YRh3Ga2 (space group Imma) / r2SCAN+rVV10, from the Fermi surface / mean plasma frequency 4.58 eV
Th2Se4SCl (space group Pmm2) / r2SCAN+rVV10 / volume 27.3 Å³/atom
CdC2O4 (space group P2_1/c) / r2SCAN+rVV10 / magnetic moment 0.00 μB/atom
ordered Mg0.5Hg1.5F3 (space group R32) / DD-r2SCANH with spin-orbit coupling / excess of the least direct gap over the band gap by DD-r2SCANH 0.26 eV
TaBeB (space group P-6m2) / r2SCAN / volume 9.9 Å³/atom
TiAs2O7 (space group C2) / r2SCAN+D4 / volume 12.6 Å³/atom [experiment: TiAs2O7 (C2/c): volume = 12.46 Å³/atom (298 K, diffraction)]
Rb2MgTiO4 (space group Cmc2_1) / a learned potential, which relaxed it where DFT didn't / volume, as a learned potential alone relaxes it 18.10 Å³ per atom / formation energy, as a learned potential alone relaxes it -2.663 eV per atom / energy above rivals, as a learned potential alone relaxes it 83 meV per atom
molybdomenite (PbSeO3) / HSE06 / calculated band gap 4.17 eV [experiment: band gap = 3.17 eV]
BaCu2As2 (space group I4/mmm) / r2SCAN+rVV10 / ratio of the second-greatest to the greatest of the three principal plasma energies 1
Ac2Hg2InGa5 (space group P-4m2) / anisotropic Eliashberg theory in PBEsol / superconducting temperature by anisotropic Eliashberg theory 0.0 K
NaMgN (space group P4/nmm) / optB86b-vdW / magnetic moment 0.00 μB/atom
NaAgO2 (space group Cmcm) / r2SCAN / volume 14.3 Å³/atom
RbBrF6 (space group R-3m) / r2SCAN / volume 16.6 Å³/atom
Cs2KSbF6 (space group R3) / r2SCAN / volume 21.1 Å³/atom
Li2MgHg (space group Fm-3m) / r2SCAN / phonon-limited resistivity at 300 K along the best direction in r2SCAN 10.42 μΩ cm / ratio of the highest to the lowest resistivity by direction in r2SCAN 1 / phonon-limited resistivity at 77 K by Ziman's formula 1.92 μΩ cm / rise of the phonon-limited resistivity with temperature at 300 K in r2SCAN 0.36 % per K / Drude lifetime of the electrons at 300 K in r2SCAN 8.5 fs / plasma energy in r2SCAN 7.41 eV
BaSrMoO5 (space group Pna2_1) / r2SCAN / formation energy -2.83 eV/atom